PET-OMAD-S (machine-learned potential) run on trigonal SrZn2As2 in P-3m1 finished: V/N = 21.8 A^3/atom
DFT-PBEsol run on Nb3TaN4 in P-6m2, on the lattice of Nb3VN4 finished: electrical resistivity at 300 K = 12.8 μΩ·cm
DFT-PBEsol run on rhombohedral K2MgC2O6 in R-3m finished: E_f = -1.99 eV per atom
DFT-PBEsol run on cubic Laves phase LuAl2 in Fd-3m finished: mean density of states in a window of roughly ±0.2 eV centred on EF = 0.589 states/eV per atom, orientationally averaged unscreened plasma frequency = 4.160 eV, directionally averaged resistivity–mean free path product = 13.94 10⁻¹⁶ Ω m²
LAK run on trigonal Al3AsSb2 in P3m1, uniaxial strain ε = -1.5% along [0001] finished: calculated Eg^dir = 0.945 eV
DFT-PBEsol run on cubic zirconium carbide, uniaxial strain ε = -1.5% along [110] finished: V/N = 12.6 A^3/atom [measured: unstrained ZrC (Fm-3m): volume = 12.98 Å³/atom (298 K, diffraction)]
PET-MAD-S 1.6 (machine-learned potential) run on B1 lithium chloride, biaxially strained by +1.5% in the (110) plane finished: E_strain = 1.728 meV atom⁻¹, direction-averaged in-plane stress σip (positive for tension) = 1.080 GPa
MACE-MPA-0 (machine-learned potential) run on trigonal NiAl2 in P-3m1 finished: E_f = -0.31 eV per atom
DFT-r2SCAN run on TiN in Fm-3m, on the lattice of TiC finished: electrical resistivity at 300 K = 26.0 μΩ·cm [measured: unstrained TiN (Fm-3m): resistivity = 21.7 μΩ cm (bulk)]
DFT-PBEsol run on tetragonal PbTiSe3 in P4mm finished: crystal density = 6.171 g/cc, mean nearest-neighbour (NN) spacing = 2.514 Å, unit cell dimension a = 4.862 Å, c-axis lattice parameter = 5.600 Å, mean radius of the first coordination shell around the selenium site = 2.483 Å
DFT-PBEsol run on trigonal YScInN3 in P3m1 finished: average electron effective mass = 0.46 mₑ
DFT-HSE06 run on trigonal CaScGeH in P3m1, at the lattice parameters of CaGaGeH finished: calculated Eg^dir = 1.958 eV
DFT-PBEsol run on tetragonal TiTaCN in P4/mmm finished: lowest zone-centre optic mode frequency (negative when imaginary) = 216.7 cm^-1, ab-plane electron-phonon resistivity at 300 K = 19.12 μΩ·cm, phonon resistivity ρph parallel to c at T = 300 K = 15.00 μΩ·cm, electron-phonon mass enhancement parameter λ = 0.809, electron mean free path at 300 K = 4.539 nm
DFT-r2SCAN run on Ti2ZrC3 in I4/mmm, on the lattice of Ti2VC3 finished: mean density of states in a window of roughly ±0.2 eV centred on EF = 0.111 states/eV per atom, orientationally averaged unscreened plasma frequency = 3.142 eV, Drude plasma energy ħω_p along the c axis = 3.256 eV, directionally averaged resistivity–mean free path product = 30.64 10⁻¹⁶ Ω m², in-plane ρ0 × λ (⊥ c) = 31.66 10⁻¹⁶ Ω m², (ρλ)_c = 28.77 10⁻¹⁶ Ω m²
mBJ run on B2AsSb in R3m, +0.75% uniaxial strain along [0001] finished: average electron effective mass = 0.32 mₑ
HSE06@PBE run on defect chalcopyrite zinc thiogallate in I-4 finished: calculated Eg^dir = 3.523 eV